At the DFT-HSE06 level, PbLaSbO6 [P6322, No. 182] shows a computed band gap of 3.6 eV. According to r2SCAN+rVV10, LaNiGa2 [Cmcm, No. 63] has a volume of 20 Å³/atom. At the DFT-r2SCAN level, Rb(ClO4)He [F-43m] shows an electronic permittivity by r2SCAN of 2.09. In the lab, Na3Bi (P63/mmc) shows a density of 3.7 g/cm³ (hexagonal, calculated density). In the lab, Na3Bi (monolayer (single triple layer), (001) oriented, P63/mmc) shows a band gap of 0.44 eV (monolayer, film, 5 K, scanning tunnelling spectroscopy). At the DFT-HSE06 level, hexagonal Na3Bi [P63/mmc, No. 194] shows a computed least direct gap of 0.22 eV, a density of 3.75 g/cm³ and an energy above competing phases of -239 meV/atom. At the DFT-r2SCAN level, Li2CoAlO4 [R-3m] shows a formation energy of -2.4 eV/atom. At the DFT-r2SCAN level, SrCdGe [Pnma, No. 62] shows a shear modulus of 30.5 GPa and a Young's modulus of 76 GPa. According to DFT-r2SCAN, NaNpGeO6 [P312, No. 149] has a density of 5.97 g/cm³, an energy above competing phases of 213 meV/atom and a cohesive energy of 5.06 eV/atom. At the DFT-r2SCAN level, CaScPd6Ge [P21/m, No. 11] shows a formation energy of -0.8 eV/atom. According to DFT-r2SCAN, La5HgN2 [Cmmm, No. 65] has a volume of 26 Å³/atom. At the DFT-r2SCAN level, UOs2Si2 [I4/mmm, No. 139] shows a shear modulus of 101.3 GPa and a Young's modulus of 258 GPa. According to DFT-PBE, MgNiN [P42/mmc, No. 131] has a volume of 12 Å³/atom. According to DFT-PBE, Cu3Co4O12 [Im-3] (no spin) has a formation energy of -0.7 eV/atom.